First-principles data

At the PBEsol level, Ba₃RhTaO₇ (barium rhodium tantalum oxide) (I4mm, #107) (remark: doubtful) shows a density of states N(E) averaged over approximately E_F ± 0.4 eV of 0.198 states/eV per atom. According to PBE, ZrNb₅N₆ (zirconium niobium nitride) (R32, #155) (biaxial ε_∥ = +3%, (101̄0) plane) (remark: doubtful: the average over energy may be far from the value at the Fermi level itself, and can even change the other way) has a density of states N(E) averaged over approximately E_F ± 0.4 eV of 0.296 states/eV per atom. At the PBE+D3(BJ) level, ordered Hf₀.₇₅Ti₀.₂₅Te₂ (P2/m, #10) (biaxial ε_∥ = -0.75%, (001) plane) shows a density of states N(E) averaged over approximately E_F ± 0.4 eV of 0.340 states/eV per atom, an E(ε) − E(0) of 1.062 meV per atom and an avg. in-plane stress (+ = tension) of -0.734 GPa. According to PBE, intermetallic Ni₂MnIn (Pm3̄m, #221) has a density of states N(E) averaged over approximately E_F ± 0.4 eV of 0.712 states/eV per atom, an electron spin polarization in an energy window around E_F of -17.85 % and a maximum site-projected spin moment of 3.483 μ_B. Experiment gives Ni2MnIn (Fm-3m) an ordered moment of 3.7 μB (for Mn, 15 K, XMCD). According to optB88-vdW, PtSSe (P3m1, #156) (under uniaxial strain of -1% in the [11̄00] direction) has a density of states N(E) averaged over approximately E_F ± 0.4 eV of 0.203 states/eV per atom. At the r2SCAN level, Nb2VN3 (P-6m2) (+2.4% biaxial strain in the (0001) plane) shows a density of states N(E) averaged over approximately E_F ± 0.4 eV of 0.206 states/eV per atom, an E(ε) − E(0) of 26.03 meV per atom and an avg. in-plane stress (+ = tension) of 16.63 GPa. At the PBEsol level, ordered Ta₀.₅Nb₀.₅C (P6̄, #174) shows a density of states N(E) averaged over approximately E_F ± 0.4 eV of 0.589 states/eV per atom. At the PBE level, TiV₂NbSi₈ (titanium vanadium niobium silicide) (Pmm2, #25) (biaxial ε_∥ = +1%, (001) plane) shows a density of states N(E) averaged over approximately E_F ± 0.4 eV of 0.557 states/eV per atom, an E(ε) − E(0) of 2.616 meV per atom and an avg. in-plane stress (+ = tension) of 2.922 GPa. At the revPBE level, cubic BaFeO₃ (Pm3̄m, #221) (moments aligned ferromagnetically) shows a density of states N(E) averaged over approximately E_F ± 0.4 eV of 0.238 states/eV per atom, an electron spin polarization in an energy window around E_F of -19.08 % and a maximum site-projected spin moment of 2.910 μ_B. According to rev-vdW-DF2, WMoN2 (P-3m1) has a density of states N(E) averaged over approximately E_F ± 0.4 eV of 0.381 states/eV per atom and an energy relative to the P3m1 ordering with 12% unlike pairs of 0.463 meV per atom. According to PBE, Nb₂CN (Cmmm, #65) (ordered, space group P4/mmm) has a density of states N(E) averaged over approximately E_F ± 0.4 eV of 0.419 states/eV per atom. According to PBEsol, Fe₂CoPdB₂ (iron cobalt palladium boride) (Pma2, #28) (using the Fe₂CoNiB₂ cell parameters) has a density of states N(E) averaged over approximately E_F ± 0.4 eV of 0.845 states/eV per atom, an electron spin polarization in an energy window around E_F of -20.11 % and a maximum site-projected spin moment of 1.810 μ_B.